Calculations on tungsten disulfide (WS<sub>2</sub>) (P-6m2) with HSE06+D3 yield an atomic volume of 18.4 A^3/atom. Experiment gives WS2 (R3m) a volume of 17.74 Å³/atom (diffraction).
With MACE-MPA-0 (machine-learned potential), we obtain for the Ag-Cu-In compound Ag<sub>2</sub>CuIn (P4/mmm) a lowest optical phonon frequency at Γ (imaginary shown as negative) of 76.70 cm-1.
Calculations on alpha-cristobalite silica (under +4.5% shear between [001] and [100]) with DFT-HSE06 (remark: doubtful: two programs disagree under PBEsol) yield a hole effective mass m<sub>h</sub>* harmonically averaged over directions of 1.786 m₀.
With AM05, we obtain for the Co-Ni compound CoNi<sub>5</sub> (P4/mmm) a magnetic moment of 0.78 μB/atom.
Calculations on AgSeO3 (P21/m) with HSEsol yield a calculated band gap of 1.83 eV.
Calculations on ScSiO (R-3m) (in the YSiO lattice) with DFT-r2SCAN (remark: doubtful: the gap is so narrow that the bands may be inverted) yield a hole effective mass m<sub>h</sub>* harmonically averaged over directions of 0.763 m₀.
Calculations on yttrium tantalate (YTaO<sub>4</sub>) (Cmc2<sub>1</sub>) (uniaxially strained by -3% along [001]) with DFT-HSE06 yield a calculated band gap of 5.10 eV. In the lab, unstrained YTaO4 (phase not stated) shows an optical gap of 5.0 eV (luminescence excitation spectrum).
With HSE12s, we obtain for the Nb-W compound NbW<sub>5</sub> (C2/m) a mean density of states in a window of roughly ±0.2 eV centred on E<sub>F</sub> of 0.299 states/eV per atom.
With DFT-r2SCAN, we obtain for the Cu-Co compound CuCo<sub>5</sub> (Cmmm) (+0.75% biaxial strain parallel to (100)) an atomic volume of 11.0 A^3/atom.
Calculations on the lithium silver niobium selenide LiAg<sub>2</sub>NbSe<sub>4</sub> (P-42m) with PET-OMat-S (machine-learned potential) yield a second-order elastic constant C<sub>44</sub> of 4.91 GPa and a ν<sub>VRH</sub> of 0.257.
Calculations on the Y-Pd-In compound Y<sub>3</sub>Pd<sub>2</sub>In<sub>3</sub> (P-62m) (-0.8% biaxial strain parallel to (0001)) with r2SCAN+D3(BJ) yield a calculated band gap of 0.00 eV.
With BEEF-vdW, we obtain for Sc4AuAg2Al (R-3m) an E<sub>f</sub> of -0.42 eV per atom.